Simulation summary

monoclinic CaBa2B2Se6 (space group C2/m) by SevenNet-l3i5+D3(BJ) (machine-learned potential) => average volume per atom 27.1 Å^3/atom
hexagonal Al3NiTa2 (space group P63/mmc) by EAM (force field) (remark: doubtful: it relaxed to a cell whose proportions differ from the given one's by over 8%) => average volume per atom 16.0 Å^3/atom
HfTiN2O (space group I4mm) by r2SCAN => average volume per atom 15.7 Å^3/atom
tetragonal NiPt2Cr (space group P4/mmm) by PBEsol => average volume per atom 13.2 Å^3/atom
tetragonal Ta4Zr3HfN4 (space group I4mm) by HSE06 => average volume per atom 14.3 Å^3/atom
RbCs2OCl (space group P4/mbm) by LDA => average volume per atom 31.0 Å^3/atom
monoclinic V3C2N (space group C2/m) by PBEsol (remark: doubtful: it relaxed to a cell whose proportions differ from the given one's by over 8%) => average volume per atom 8.6 Å^3/atom
hexagonal ScCsS2 (space group P63/mmc), -3% uniaxial strain along [1-100] by PBEsol => average volume per atom 24.5 Å^3/atom
TiRh2Ge (space group I4/mmm) by WC => average volume per atom 14.0 Å^3/atom
orthorhombic AlInBSb3 (space group Pmn21) by PBEsol => average volume per atom 26.5 Å^3/atom
tetragonal Al6Pt4RhRu (space group I4/mmm) by HSE06 => average volume per atom 14.0 Å^3/atom
hexagonal AlTi6SiC4 (space group P-6m2) by PBEsol => average volume per atom 12.1 Å^3/atom
monoclinic Cu2Fe2Co (space group P2/m) by PET-OMat-S (machine-learned potential) => average volume per atom 11.6 Å^3/atom
rhombohedral Zn3Mg2SeTe4 (space group R3m) by PBEsol => average volume per atom 28.6 Å^3/atom
orthorhombic SnGa2Sr3Si (space group Imm2) by r2SCAN+SOC => average volume per atom 28.9 Å^3/atom
orthorhombic Ni5Ta (space group Cmmm) by PET-OMat-S (machine-learned potential) => average volume per atom 11.8 Å^3/atom
monoclinic AlGaSc2N4 (space group C2/m), at 2 GPa by r2SCAN => average volume per atom 10.1 Å^3/atom
tetragonal NiRhHf2 (space group P4/mmm) by r2SCAN => average volume per atom 16.5 Å^3/atom
C15 Cr2Nb (space group Fd-3m) by OFR2 => average volume per atom 13.5 Å^3/atom [observed: volume 14.13 Å³/atom (diffraction)]
cubic CdZn3S4 (space group P-43m) by r2SCAN+D3(BJ)-ATM => average volume per atom 20.7 Å^3/atom
tetragonal ZnPt4Mg3 (space group I4/mmm) by r2SCAN => average volume per atom 15.1 Å^3/atom
monoclinic Zn3HgTe3S (space group Cm) by r2SCAN+D3(BJ) => average volume per atom 27.3 Å^3/atom
Ta2Si (space group P-3m1), -2% biaxial strain in the (10-10) plane by PBEsol => average volume per atom 17.0 Å^3/atom
orthorhombic PtPdK4H4 (space group Cmmm) by PET-MAD-S 1.6 (machine-learned potential) => average volume per atom 20.2 Å^3/atom